Simulation summary

tetragonal Hf1 Ru3 Zr2 (space group P4/mmm), ε_[001] = -1.5%, uniaxial / OFR2 / density of states within about 0.2 eV of the Fermi level 0.274 states/eV per atom / energy relative to the unstrained cell 4.090 meV/atom / uniaxial stress, positive in tension -5.075 GPa
monoclinic Hg1 Pb3 Sn2 Te6 (space group C2/m) / r2SCAN+rVV10 (remark: doubtful: it includes the strain energy of another functional's geometry) / formation energy -0.33 eV/atom
In4B2As3Sb3 (space group P3m1) / PBEsol / volume 26.1 Å³/atom
monoclinic ordered MgAl1.5Ga0.5O4 (space group Cm) / PBEsol / mean electron effective mass 0.37 m_e
TiAu2 (space group I4/mmm), +2.4% uniaxial strain along [100], other dimensions held / PBEsol / lowest optical phonon at the zone centre (negative if imaginary) 111.8 cm⁻¹
tetragonal ordered AlP0.4As0.6 (space group I-4m2) / PET-OMat-S (machine-learned potential) / elastic constant C44 53.73 GPa / Poisson's ratio (Hill average) 0.259 / Vickers hardness (empirical estimate) 6.303 GPa / longitudinal speed of sound in a polycrystal 6.415 km/s / transverse speed of sound in a polycrystal 3.657 km/s / elastic Debye temperature 429.1 K
tetragonal ordered Cd0.5Zn0.5GeSb2 (space group I-4), at the lattice parameters of CdZnSn2Sb4 / PBEsol (remark: without LO-TO splitting) / highest zone-center phonon frequency 191 cm-1
orthorhombic K2 O1 (space group Pnma) / MS-B86bl / volume 22.3 Å³/atom; vs experimental value: K2 O1 (Fm-3m): volume = 22.22 Å³/atom (diffraction)
tetragonal Cu1 Hg2 In1 Se4 (space group I-42m) / r²SCAN (remark: without LO-TO splitting) / highest zone-center phonon frequency 196 cm-1
rhombohedral F6 Os1 Rb1 (space group R-3m) / HSE06 / formation energy -2.31 eV/atom
cubic Br6 Ge1 Sr1 (space group Fm-3m) / PBEsol (remark: without LO-TO splitting) / highest zone-center phonon frequency 205 cm-1
ZnGa2SiAs4 (space group I-42m), -2% biaxial strain in the (100) plane / HISS / calculated smallest direct gap 1.986 eV / energy relative to the unstrained cell 7.920 meV/atom / mean in-plane stress, positive in tension -2.976 GPa